Task: estimate the r²SCAN result for Cr3VN [P4/nmm, #129].
Answer: theoretical band gap 0.0 eV

Q: What does optB86b-vdW give for Po2Te [P3112, #151]?
A: The theoretical band gap is 0.0 eV.

Q: What does HSE give for NaCaPbInSe4 [C2/c]?
A: The theoretical band gap is 0.9 eV.

Task: estimate the r²SCAN result for ScGaAs2 [Cmc21].
Answer: theoretical band gap 0.1 eV

Q: What does HSE give for Hf8AgLaCa2Ba4O24 [Pm, #6]?
A: The theoretical band gap is 5.3 eV.

Q: What does HSE give for Ga2ZnSiSb4 [I-4, #82]?
A: The theoretical band gap is 0.7 eV.

Task: estimate the r²SCAN+U result for TiB2O5 [R3m, #160].
Answer: theoretical band gap 1.9 eV

Task: estimate the HSE result for TeSe2O6 [Pa-3, #205].
Answer: theoretical band gap 3.1 eV

Q: What does r²SCAN+rVV10 give for Ga2CoLi [Fm-3m, #225]?
A: The theoretical band gap is 0.0 eV.

Q: What does HSE give for ZrHfCa2S6 [P21/c, #14]?
A: The theoretical band gap is 2.2 eV.

Q: What does HSE give for NdB3O6 (neodymium metaborate) [Pbcn, #60] (remark: 4f levels left out)?
A: The theoretical band gap is 7.2 eV.

Task: estimate the vdW-DF3-opt2 result for Ba2Li2GeSbS2 [P-4m2, #115].
Answer: theoretical band gap 0.0 eV

Q: What does HSE give for MgSnN2 (magnesium tin nitride) [P-4m2, #115]?
A: The theoretical band gap is 2.0 eV.
In the lab, MgSnN2 (alloy, Fm-3m) shows a band gap of 2.3 eV.

Task: estimate the HSE result for InCsTe2 [I4/mcm, #140].
Answer: theoretical band gap 1.9 eV
As measured, it has a band gap of 2.16 eV.

Q: What does HSE06+D3 give for Cs2Te [P-3m1]?
A: The theoretical band gap is 2.4 eV.
When Cs2Te (Pnma) is measured, the band gap is 3.3 eV.

Task: estimate the HSE result for In9Cu3Se14 [P1, #1].
Answer: theoretical band gap 1.6 eV